DFT results

When Br6HfHg3Se2 in P21/c ([100]–[010] shear strain: +3.38%) is calculated with hybrid DFT (HSE06), the theoretical smallest direct gap is 3.074 eV, the total energy per atom referenced to zero strain is 1.159 meV/atom and the shearing stress (τ) is 0.355 GPa.

We ran HSE06+D3(BJ) on C20H8Cl4N2 in P21/c (under 4 GPa) and found that its theoretical smallest direct gap is 0.765 eV.

We ran RS-DDH on pyrochlore-type indium disilicate and found that its theoretical smallest direct gap is 4.912 eV.

We ran AM05 on BO2SeY in Cmc21 (uniaxially strained by -1.2% along [010]) and found that its theoretical smallest direct gap is 2.725 eV.

When Cu2HgS2SeSiTe in P1 (biaxially strained by -4.5% in the (001) plane, cell otherwise fixed) is calculated with r2SCANh, the theoretical smallest direct gap is 1.469 eV.

When CBr3F3Ge in C2/m is calculated with HSE06+D3, the theoretical smallest direct gap is 4.911 eV and the hole effective mass mh* harmonically averaged over directions is 2.164 mₑ.

We ran hybrid DFT (HSE06) on ordered In0.6Ga0.2Al0.2Sb in Imm2 and found that its theoretical smallest direct gap is 0.591 eV.

When ordered Ga0.6Al0.4P0.8Sb0.2 in Imm2 (+4.5% isotropic strain within the (001) plane) is calculated with MN15, the theoretical smallest direct gap is 2.496 eV.

We ran PBE0 on In3AlP2Sb2 in Amm2 and found that its theoretical smallest direct gap is 1.307 eV.

When MgCdZn4Se6 in P3m1 is calculated with hybrid DFT (HSE06), the theoretical smallest direct gap is 1.992 eV and the hole effective mass mh* harmonically averaged over directions is 0.455 mₑ.

We ran GW (G0W0@r2SCAN) on an atomically thin sheet of indium(III) iodide and found that its theoretical smallest direct gap is 4.253 eV.

We ran r2SCAN0 on C10H10Br2O2 in Cc and found that its theoretical smallest direct gap is 3.667 eV.

When a sheet of As4S3Te3 (-1.5% biaxial strain in its plane) is calculated with DFT (LDA), the theoretical smallest direct gap is 1.147 eV.

Measurements on SrO (Fm-3m) find a smallest direct gap of 5.79 eV (NaCl structure, 2 K, at X). When rock-salt SrO in Fm-3m is calculated with hybrid DFT (HSE06), the theoretical smallest direct gap is 4.879 eV.

Measurements on Ca3GeO (Imma) find an optical gap of 0.8 eV (from a Tauc plot for a direct gap, at room temperature, by diffuse reflectance, on a pressed powder). When cubic inverse perovskite Ca3GeO is calculated with HSE12s, the theoretical smallest direct gap is 0.509 eV.

We ran HSE06+D3 on B4CCl6O in R3m and found that its theoretical smallest direct gap is 5.479 eV.

When C14H24Pb2 in C2/m is calculated with rVV10, the theoretical smallest direct gap is 3.857 eV.

We ran MS1 on Ge6H12N3OP in R3m and found that its theoretical smallest direct gap is 3.208 eV.

We ran hybrid DFT (HSE06) on Ca2CrN3 in P-1 and found that its theoretical smallest direct gap is 2.160 eV.

We ran CAM-B3LYP on CdKN3O6 in R3 and found that its theoretical smallest direct gap is 7.614 eV.

We ran TASK on O8S2SrZn in P-3 and found that its theoretical smallest direct gap is 7.864 eV.

Experiment gives unstrained Cu2MgS4Si (orthorhombic, Pmn21) a band gap of 3.2 eV. We ran DFT-PBEsol on wurtzite-stannite Cu2MgS4Si (-0.5% isotropic strain within the (001) plane) and found that its theoretical smallest direct gap is 1.780 eV.

We ran hybrid DFT (HSE06) on NaO5PZr in C2/c (+3.6% isotropic strain within the (001) plane) and found that its theoretical smallest direct gap is 5.864 eV and its median optical transition energy E_med is 11.73 eV.

We ran hybrid DFT (HSE06) on Li2SiTe4Zn in P1 and found that its theoretical smallest direct gap is 1.472 eV.